GGA-PBEsol run on PtNiGeSi (Pmc2₁) finished: V/N = 14.0 Å³ per atom
GGA-PBE run on Tb₁₁Ni₄In₉ (Cmmm) finished: V/N = 24.0 Å³ per atom
GGA-PBEsol run on ZrTi (Pm3̄m) finished: V/N = 19.2 Å³ per atom
GGA-PBE run on In₂GaAs₃ (I4̄m2) finished: V/N = 27.6 Å³ per atom
PET-OMAD-S (machine-learned potential) run on GeSi₃ (R3) finished: V/N = 20.6 Å³ per atom
PBE+U run on rutile (titanium(IV) oxide) finished: V/N = 11.0 Å³ per atom [lab value: volume = 10.38 Å³/atom (diffraction)]
GGA-PBEsol run on Ga₂AlPAs₂ (Pm), (001) in-plane biaxial strain of -2% finished: V/N = 21.2 Å³ per atom
r²SCAN run on W₃TaO₈ (P2/m) finished: V/N = 11.2 Å³ per atom